DFT results

monoclinic C4MnNSe5 (space group No. 15) / r2SCAN+D3(BJ) / computed minimum direct band gap: 1.397 eV
monoclinic PbGe7SeTe7 (space group No. 8), uniaxially strained by -4.5% along [100] / DFT (r2SCAN) / computed minimum direct band gap: 0.862 eV
rhombohedral Hf3S2SeTe3 (space group No. 146) / HSEsol / computed minimum direct band gap: 1.139 eV
monoclinic ordered Zr2FePtSb0.5As1.5 (space group No. 5), -4.5% (100) biaxial strain / B3PW91 / computed minimum direct band gap: 2.288 eV
monoclinic cesium mercury selenide (Cs2HgSe2) (space group No. 12), +1.2% (001) biaxial strain / HSEsol / computed minimum direct band gap: 2.511 eV [experimental value: unstrained Cs2HgSe2 (Pbam): band gap = 2.9 eV (powder, diffuse reflectance)]
hexagonal CdCaOS (space group No. 186), uniaxially strained by +0.5% along [0001] / MN12-SX / computed minimum direct band gap: 2.682 eV
cubic tricesium hexafluoroscandate (Cs3ScF6) (space group No. 225) / DD-PBE0 / computed minimum direct band gap: 11.18 eV / median energy of optical excitations: 17.95 eV
hexagonal magnesium titanium telluride (MgTiTe2) (space group No. 194), keeping the MgZrTe2 lattice / mBEEF (remark: doubtful: the gap is so narrow that the bands may be crossed or inverted) / computed minimum direct band gap: 0.136 eV
monoclinic P3AsS6 (space group No. 11) / rev-vdW-DF2 / computed minimum direct band gap: 0.733 eV
trigonal Zn3Pb3Se5Te (space group No. 156) / hybrid DFT (HSE06) / computed minimum direct band gap: 1.422 eV
trigonal ordered Zn0.875Hg0.125Se0.875Te0.125 (space group No. 156), uniaxially strained by -1% along [0001] / DFT (PBEsol) / computed minimum direct band gap: 0.237 eV
orthorhombic selenium(IV) oxide (SeO2) (space group No. 26), +1% (010) biaxial strain / GAM / computed minimum direct band gap: 3.999 eV
MgCd3SeTe3 (space group P3m1), -3.6% biaxial strain in the (0001) plane / HSEsol / computed minimum direct band gap: 1.177 eV / median energy of optical excitations: 5.379 eV
cubic magnesium hexafluorostannate (MgSnF6) (space group No. 225), keeping the MgTiF6 lattice / hybrid DFT (HSE06) / computed minimum direct band gap: 8.008 eV
tetragonal ScPb2O3F (space group No. 129) / MS-PBEl / computed minimum direct band gap: 2.360 eV
C2H9N4O4P (space group Cc), at 2 GPa / r2SCAN+D4 / computed minimum direct band gap: 5.401 eV
trigonal strontium magnesium phosphide (SrMg5P4) (space group No. 164), under +1.5% shear between [11-20] and [0001] / hybrid DFT (HSE06) / computed minimum direct band gap: 2.650 eV / ΔE vs. the undeformed cell: 0.550 meV atom⁻¹ / shear stress: 0.553 GPa
orthorhombic scandium sesquiselenide (Sc2Se3) (space group No. 70), uniaxially strained by +3% along [001] / BEEF-vdW / computed minimum direct band gap: 0.734 eV [experimental value: unstrained Sc2Se3 (Fddd): band gap = 2.13 eV]
ReMoVSe5Te (space group Cm), +1.8% shear strain between [010] and [100] / HSE06+D3 / computed minimum direct band gap: 1.363 eV / ΔE vs. the undeformed cell: 0.600 meV atom⁻¹ / shear stress: 0.500 GPa
monoclinic ordered In0.5Ga0.5S0.25Se0.75 (space group No. 6), -3.6% (001) biaxial strain / HSE06+D3 / computed minimum direct band gap: 2.265 eV / orientationally averaged effective hole mass (harmonic average): 0.426 mₑ
trigonal Ga5InAsSb5 (space group No. 156), uniaxial strain ∥ [0001]: +2.4%, transverse dimensions constant / PBEsol0 / computed minimum direct band gap: 0.934 eV
hexagonal yttrium selenide fluoride (YSeF) (space group No. 194) / hybrid DFT (HSE06) / computed minimum direct band gap: 3.635 eV
tetragonal lithia (Li2O) (space group No. 141) / DFT (r2SCAN) / computed minimum direct band gap: 1.591 eV
SrPdPt2O6 (space group Cmmm) / hybrid DFT (HSE06) / computed minimum direct band gap: 1.596 eV
orthorhombic gallium aluminum arsenide (GaAl5As6) (space group No. 25) / hybrid DFT (HSE06) / computed minimum direct band gap: 2.107 eV
tetragonal potassium thallium chloride (KTlCl4) (space group No. 88), +4.5% biaxial strain in (100), no Poisson relaxation / GW (G0W0 from PBE) / computed minimum direct band gap: 5.079 eV
TeBr4 (space group I41/amd) / PBE0@PBE / computed minimum direct band gap: 3.924 eV
rhombohedral hafnium zirconium tin sulfide (HfZrSnS6) (space group No. 148), keeping the HfZrSnSe6 lattice / HSE06+D3(BJ) / computed minimum direct band gap: 1.558 eV
rhombohedral lead mercury tin sulfide (Pb2HgSnS4) (space group No. 166) / optB86b-vdW / computed minimum direct band gap: 0.366 eV
In5AsSb4 (space group R3m), +4.5% biaxial strain in the (0001) plane, other dimensions held / DFT (r2SCAN) (remark: doubtful: the gap is so narrow that the bands may be crossed or inverted) / computed minimum direct band gap: 0.137 eV
Ba4YSbO8 (space group Cmmm) / PBE0 / computed minimum direct band gap: 5.659 eV
triclinic C20H20S2 (space group No. 2), at p = 0.5 GPa / r2SCAN+D4 / computed minimum direct band gap: 2.885 eV